First-principles data

At the HSE06 level, wurtzite-kesterite ZnAg2SiS4 (under uniaxial strain of -2% in the [001] direction) shows a theoretical minimum direct energy gap of 3.066 eV, an E_strain of 1.494 meV atom⁻¹ and a uniaxial stress σ (positive in tension) of -1.103 GPa. Experiment gives unstrained ZnAg2SiS4 (Pc) an optical gap of 3.28 eV.
According to DD-RSH-CAM, GaYO2S [P4mm] has a theoretical minimum direct energy gap of 4.057 eV.
According to HSE06, BaZnO2 [Cmcm] (+3% biaxial strain in the (010) plane) has a theoretical minimum direct energy gap of 3.685 eV.
According to HSE06, NaAg3SiSe4 [P-43m] (on the lattice of NaAg3TiSe4) has a theoretical minimum direct energy gap of 1.353 eV.
At the DD-RSH-CAM level, Sc2S3 [R-3] (at 1.5 GPa) shows a theoretical minimum direct energy gap of 3.209 eV. When Sc2S3 (Fddd) at ambient pressure is measured, the band gap is 2.8 eV.
At the HSE06 level, Al2AgLiSe4 [I-42m] (strained +3.6% in shear between [110] and [001]) shows a theoretical minimum direct energy gap of 2.593 eV.
According to r2SCAN, Ba2YAu5S6 [C2/m] has a theoretical minimum direct energy gap of 0.995 eV.
According to DD-r²SCANH, YSc5WO12 [P1] has a theoretical minimum direct energy gap of 5.471 eV.
At the MN15-L level, BaMgBiF [P4/nmm] (-2% biaxial strain in the (001) plane) shows a theoretical minimum direct energy gap of 0.931 eV. Experiment gives unstrained BaMgBiF (LaOAgS-type (1111) tetragonal, P4/nmm) a band gap of 0.9 eV (powder, diffuse reflectance).
At the HSE06 level, MgCdSSe [P-4m2] shows a theoretical minimum direct energy gap of 2.694 eV.
At the AM05 level, InGaZnO4 [R3m] shows a theoretical minimum direct energy gap of 1.264 eV. Experimentally, InGaZnO4 (R-3m) has a band gap of 3.27 eV (powder, optical gap).
According to DD-RSH-CAM, Al2In2P3As [R3m] (uniaxially strained by +2% along [0001], zero transverse strain) has a theoretical minimum direct energy gap of 1.535 eV.
At the PBEsol level, Cs6Te2SeS [P3] shows a theoretical minimum direct energy gap of 1.587 eV.
At the vdW-DF2 level, GeSiO4 [Cmmm] shows a theoretical minimum direct energy gap of 3.086 eV.
At the PBEsol0 level, MgCs2C2O6 [R-3m] (remark: doubtful: it relaxed to a cell whose proportions differ from the given one's by over 8%) shows a theoretical minimum direct energy gap of 6.345 eV.
According to vdW-DF-cx, Zn2CdMgS4 [R3m] has a theoretical minimum direct energy gap of 1.712 eV.
At the LDA level, zinc-blende CdSe (under uniaxial strain of -1.5% in the [111] direction) shows a theoretical minimum direct energy gap of 0.235 eV. Measurements on unstrained CdSe (zincblende, F-43m) find a band gap of 1.7 eV (300 K).
According to r²SCAN+rVV10, Zn3HgMg2O6 [P3m1] has a theoretical minimum direct energy gap of 0.255 eV.
According to HSE06, Al4GaInP2As4 [Cm] (+1% (100) biaxial strain) has a theoretical minimum direct energy gap of 2.286 eV.
At the revM06 level, NbRhPb [F-43m] (on the lattice of NbRhSn) shows a theoretical minimum direct energy gap of 3.071 eV.
At the r2SCAN level, Lu2S3 [C2/c] shows a theoretical minimum direct energy gap of 2.130 eV.
At the PBEsol level, beta-BeO (under uniaxial strain of -1% in the [001] direction) shows a theoretical minimum direct energy gap of 7.265 eV. In experiments on unstrained BeO (wurtzite, P63mc), the band gap is 10.6 eV.
At the N12-SX level, AlCaSbO [P63mc] shows a theoretical minimum direct energy gap of 2.184 eV.
At the r2SCAN level, HfCuBiS4 [Imma] shows a theoretical minimum direct energy gap of 0.797 eV.